Simulation summary

[PBEsol] tetrataenite (NiFe), (001)-plane biaxial strain: +1%, cell clamped out of plane: density of states within about 0.2 eV of the Fermi energy = 0.637 states/eV per atom, mean Fermi speed = 4.578 10⁵ m/s, near-EF spin polarization = -39.36 %, max. atomic spin moment ms = 2.575 μ_B, energy difference ΔE with respect to the unstrained lattice = 2.963 meV/atom, avg. in-plane stress (+ = tension) = 4.371 GPa [measured: unstrained NiFe (alloy, Fm-3m): ordered moment 2.6 μB (for Fe, neutron diffuse scattering)]
[PBEsol] Ga3AsSb2 [Imm2], +0.8% biaxial strain in the (001) plane: energy difference ΔE with respect to the unstrained lattice = 0.838 meV/atom, avg. in-plane stress (+ = tension) = 0.683 GPa
[PBE] tetragonal RhAl3 [P4/mmm] (remark: without LO-TO splitting): highest Γ-point phonon frequency = 305 cm-1
[PBEsol] SnGe6Si [P3m1], +3% uniaxial strain along [0001]: length of lattice vector a = 4.041 Å, unit cell dimension c = 13.74 Å, calculated density = 4.980 g cm⁻³, mean nearest-neighbor separation = 2.488 Å, shortest Ge nearest-neighbour distance = 2.463 Å, maximum first-shell bond length around germanium = 2.580 Å
[PBE+U] orthorhombic Li4Eu7Hg4Ge10 [Cmmm]: max. atomic spin moment ms = 6.740 μ_B
[vdW-DF] L12 Pd3Fe: density of states within about 0.2 eV of the Fermi energy = 0.842 states/eV per atom, mean Fermi speed = 2.773 10⁵ m/s, near-EF spin polarization = -50.81 %, max. atomic spin moment ms = 3.352 μ_B [measured: ordered moment 2.73 μB (ordered AuCu3 type, for Fe)]
[PBE] Cu4SnSiO8 [P2/m], +1.5% biaxial strain in the (001) plane: length of lattice vector a = 5.258 Å, b lattice parameter = 2.978 Å, unit cell dimension c = 9.806 Å, calculated density = 5.756 g cm⁻³, mean nearest-neighbor separation = 1.908 Å, shortest Sn nearest-neighbour distance = 2.053 Å
[LDA] rhombohedral TiGaO3 [R3c]: calculated density = 5.540 g cm⁻³, mean nearest-neighbor separation = 1.928 Å, length of lattice vector a = 5.048 Å, unit cell dimension c = 13.50 Å, mean distance d_avg of the 6 nearest atoms from the Ga site = 2.017 Å
[LDA] trigonal TaSn2S6 [P-3m1]: formation energy per atom = -0.83 eV atom⁻¹
[PBE] B2 PdMn [Pm-3m], +1.5% biaxial strain in the (110) plane: magnetic moment = 0.00 Bohr magnetons per atom
[SevenNet-0 (machine-learned potential)] tetragonal Ba2SrHf3O9 [P4/mmm] (remark: without LO-TO splitting): highest Γ-point phonon frequency = 769 cm-1
[vdW-DF-C09] trigonal Nb2S3Se [P3m1], P3m1-type order, 20% pairs of dissimilar atoms (remark: doubtful): density of states within about 0.4 eV of the Fermi energy = 0.692 states/eV per atom
[PBEsol] orthorhombic TiSi [Cmmm], under uniaxial strain of -3.6% in the [001] direction (remark: without LO-TO splitting): highest Γ-point phonon frequency = 386 cm-1
[PBEsol] GeS, nanosheet, fixed GeSe cell: orientationally averaged effective hole mass (harmonic average) = 0.310 m0
[LDA] tetragonal CsO2: density of states within about 0.2 eV of the Fermi energy = 2.085 states/eV per atom, mean Fermi speed = 1.086 10⁵ m/s
[PBEsol] monoclinic AuAg2Cu2In7 [P2], -1% isotropic strain within the (001) plane (remark: doubtful): energy difference ΔE with respect to the unstrained lattice = 1.987 meV/atom
[PBEsol] rutile MgF2: mean atomic volume = 11.0 Å³/atom [measured: volume 10.73 Å³/atom (diffraction)]
[GW (G0W0 from PBE)] AlN [F-43m], -1% uniaxial strain along [001]: calculated band gap Eg = 4.55 eV [measured: unstrained AlN (zincblende, F-43m): band gap 5.34 eV]
[SevenNet-0+D3(BJ) (machine-learned potential)] monoclinic Ga8Te3Se3S2 [Cm], under uniaxial strain of +3% in the [010] direction: energy difference ΔE with respect to the unstrained lattice = 3.759 meV/atom, σ_uniaxial (tensile > 0) = 1.519 GPa
[PBEsol] monoclinic Ge2SiN4 [P21/m], -0.75% isotropic strain within the (001) plane: mean atomic volume = 11.6 Å³/atom
[PBE+D3(BJ)] NbMo3S8 [P-6m2]: length of lattice vector a = 3.186 Å, unit cell dimension c = 23.98 Å, calculated density = 5.022 g cm⁻³, mean nearest-neighbor separation = 2.415 Å
[PBE+U] orthorhombic K2ZnCrF7 [Imma]: max. atomic spin moment ms = 2.920 μ_B
[PBEsol] Au2O3 [Fdd2]: mean atomic volume = 13.1 Å³/atom [measured: volume 12.95 Å³/atom (diffraction)]
[PBE] cubic GaSe [Fm-3m]: length of lattice vector a = 5.526 Å, calculated density = 5.853 g cm⁻³, mean nearest-neighbor separation = 2.763 Å [measured: GaSe (hexagonal): density 5.03 g/cm³ (300 K)]